Simulation summary

Crystal & Symmetry & Case & Method & Volume [Å³ per atom] & measured \\
\hline
PtIr$_{2}$Ru$_{2}$B$_{5}$ & Imm2 & - & r²SCAN & 11 & - \\
Zr3BiN & Cmcm & - & r²SCAN & 19 & - \\
KNa2Au3Bi2 & R-3m & no spin & r2SCAN+rVV10 & 26 & - \\
In$_{3}$Ti$_{9}$O$_{2}$ & P-3m1 & ISPIN = 1 & r²SCAN & 16 & - \\
As$_{4}$Se$_{2}$S & R-3m & - & r2SCAN+D4 & 23 & - \\
Nb$_{8}$Ta$_{7}$HfC$_{16}$ & P-1 & - & r²SCAN & 11 & - \\
Ni$_{4}$Hf$_{3}$Ge$_{2}$Si$_{2}$ & Immm & - & r²SCAN & 14 & - \\
LaCu3 & Pnma & - & r²SCAN & 18 & - \\
CaHfB$_{2}$O$_{6}$ & R-3 & - & r²SCAN & 11 & - \\
SrIn3 & P63/mmc & - & r²SCAN & 29 & - \\
Zr$_{4}$BiTe$_{3}$ & P-6m2 & - & r2SCAN+rVV10 & 24 & - \\
RhTcHf$_{2}$ & Fm-3m & - & r²SCAN & 17 & - \\
YInTe3 & R3m & - & r²SCAN & 36 & - \\
BaCaBi3 & Pnna & - & r2SCAN+rVV10 & 35 & - \\
Au$_{3}$Ag$_{3}$Li & Cmmm & - & r²SCAN & 17 & - \\
BiBaKO$_{4}$ & P4/nmm & - & r2SCAN+rVV10 & 17 & - \\
Ti$_{7}$HfMg$_{16}$O$_{32}$ & C2 & - & r2SCANh & 11 & - \\
FeCoP & Pnma & - & r²SCAN & 11 & - \\
MnFeAl & P63/mmc & - & r²SCAN & 13 & - \\
SnFeNaO$_{4}$ & Pmc2$_{1}$ & - & r2SCAN+U & 11 & - \\
Zn$_{2}$SiSe$_{4}$ & I-4 & - & HSE & 24 & - \\
InCdAgPo$_{3}$ & C222$_{1}$ & - & r2SCAN+rVV10 & 37 & - \\
IrMn$_{3}$Zr$_{2}$ & R-3m & - & r²SCAN & 16 & - \\
HfSi$_{2}$ & Fddd & - & r²SCAN & 16 & HfSi2 (Cmcm): volume = 16.23 Å³/atom (diffraction) \\